Computed values

PrNi (Cmcm) by r²SCAN => stiffness coefficient c44 25.1 GPa, stiffness coefficient c55 18.0 GPa, stiffness coefficient c66 19.6 GPa
lanthanum titanium tantalum oxide (LaTiTa3O11) (C2) by r2SCAN shifted to the HSE06 gap => index of refraction for b-polarized light (589 nm) 2.18, n (λ = 589 nm, E at 21° to c) 2.19, refractive index at 589 nm for light polarized at 21° to a 2.25
intermetallic YPtAu (Cmcm) by r²SCAN => main component Vzz of the EFG tensor at Y 3.98 ×10²¹ V/m², η of the EFG at Y 0.23
Mg2GeSe4 (I-42m) by r2SCAN+rVV10 => volume per atom 27.1 A^3/atom
intermetallic ScMg3Co8 (P3m1) by r²SCAN => ρλ along the worst axis 13.7 ×10⁻¹⁶ Ω m², degree of spin polarization of the current 46 %
intermetallic CuAgGa4 (P4/mmm) by r²SCAN => mean atoms-in-molecules (AIM) charge on Cu -0.49 e, mean atoms-in-molecules (AIM) charge on Ag -0.51 e, mean atoms-in-molecules (AIM) charge on Ga 0.25 e
lanthanum lead iodide (La5Pb3I) (P6_3/mcm) by r²SCAN => mean Bader atomic volume of lanthanum 27.0 Å³, mean Bader atomic volume of lead 44.8 Å³, mean Bader atomic volume of iodine 34.2 Å³
Ti2CoNiIr2Al2 (P-4m2) by r²SCAN => main component Vzz of the EFG tensor at Ti -0.28 ×10²¹ V/m², η of the EFG at Ti 0.84, magnitude of the Ti quadrupole coupling constant 1.70 MHz, maximum titanium nuclear quadrupole resonance (NQR) frequency 0.337 MHz, main component Vzz of the EFG tensor at Co 0.03 ×10²¹ V/m², main component Vzz of the EFG tensor at Al -0.10 ×10²¹ V/m²
rubidium cobalt vanadium sulfide (Rb2CoVS4) (Fddd) by r2SCAN+rVV10 shifted to the HSE06 gap => calculated offset of the absorption onset above the band gap 0.02 eV, photon energy at which the direct absorption coefficient reaches 10 μm⁻¹ 1.92 eV, direct-transition absorption coefficient α(589 nm) 12 per μm, ideal PCE at 0.5 μm absorber thickness (direct transitions only) 27.1 %
AcPaNi2Si2 (P-3m1) by r²SCAN => distance between the nearest nickel and silicon atoms 2.38 Å, distance between the nearest protactinium and nickel atoms 2.92 Å, distance between the nearest actinium and silicon atoms 3.28 Å
intermetallic NbVW2 (F-43m) by r²SCAN => spectral reflectance R(λ) at 450 nm 56 %, spectral reflectance R(λ) at 550 nm 56 %, spectral reflectance R(λ) at 633 nm 55 %, spectral reflectance R(λ) at 650 nm 55 %
Na6(SO4)2IF (Fm-3m) by r²SCAN => main component Vzz of the EFG tensor at Na -0.48 ×10²¹ V/m², η of the EFG at Na 0.00, magnitude of the Na quadrupole coupling constant 1.21 MHz, maximum sodium nuclear quadrupole resonance (NQR) frequency 0.604 MHz, main component Vzz of the EFG tensor at S 0.00 ×10²¹ V/m², main component Vzz of the EFG tensor at I 0.00 ×10²¹ V/m²
Rb3HoSb2Te6 (C2/m) by r2SCAN+rVV10 shifted to the HSE06 gap (remark: 4f levels left out) => calculated offset of the absorption onset above the band gap 0.19 eV, photon energy at which the direct absorption coefficient reaches 10 μm⁻¹ 2.10 eV, ideal PCE at 0.5 μm absorber thickness (direct transitions only) 19.5 %
Pd8TeSe2 (C2/m) by r²SCAN => mean atoms-in-molecules (AIM) charge on Pd -0.01 e, mean atoms-in-molecules (AIM) charge on Te 0.31 e, mean atoms-in-molecules (AIM) charge on Se -0.12 e
cesium potassium zinc oxide (Cs2K4Zn2O5) (C2/m) by r²SCAN => splitting of the top two valence bands 0.10 eV
hafnium titanium carbide (HfTiC) (Pmmn) by r²SCAN => N_5d(EF) of Hf in states/(eV·Hf atom) 0.97, N_3d(EF) of Ti in states/(eV·Ti atom) 0.52, N_2p(EF) of C in states/(eV·C atom) 0.059
intermetallic LiRh3 (Imm2) by r²SCAN => bulk modulus B0 200 GPa
yttrium scandium bismuth phosphide (Y2Sc2BiP) (I4mm) by r²SCAN => volume per atom 24.0 A^3/atom
palladium tin silicide (Pd5SnSi) (P4/mmm) by r²SCAN => number of electrons in occupied 3p states per Si atom 2.8, centroid of the occupied Si 3p PDOS (EF = 0) -4.22 eV
Na2NpI6 (R-3) by HSE => calculated energy band gap 2.31 eV
Sn5SeS4 (C2/m) by HSE => calculated energy band gap 0.00 eV [expt.: SnS0.8Se0.2 (alloy, orthorhombic, Pnma): smallest direct gap 1.2 eV (film, UV-Vis transmission)]
intermetallic BaMg2Cu (Cmcm) by r²SCAN => small-sphere absorption in water over the 400–700 nm range 21 μm²/μm³, small-sphere absorption in water over the 700–1350 nm range 6.6 μm²/μm³
strontium cobalt boride (Sr2CoB10) (Pbam) by r²SCAN (remark: metallic, and in good metals electrons carry most of the heat) => ratio of bulk to shear moduli (K/G) 1.11, longitudinal sound velocity 9.22 km/s, transverse elastic wave velocity vt 5.90 km/s, average speed of sound 6.48 km/s, TD 880 K, glass limit of κ_lat 2.4 W/(m K)
Y4InC2S (P-6m2) by r²SCAN => modulus of rigidity (G) 53.2 GPa, elastic modulus 132 GPa, ν 0.25, theoretical density 5.15 g cm⁻³, bulk modulus (K) 86.7 GPa, universal elastic anisotropy index 0.23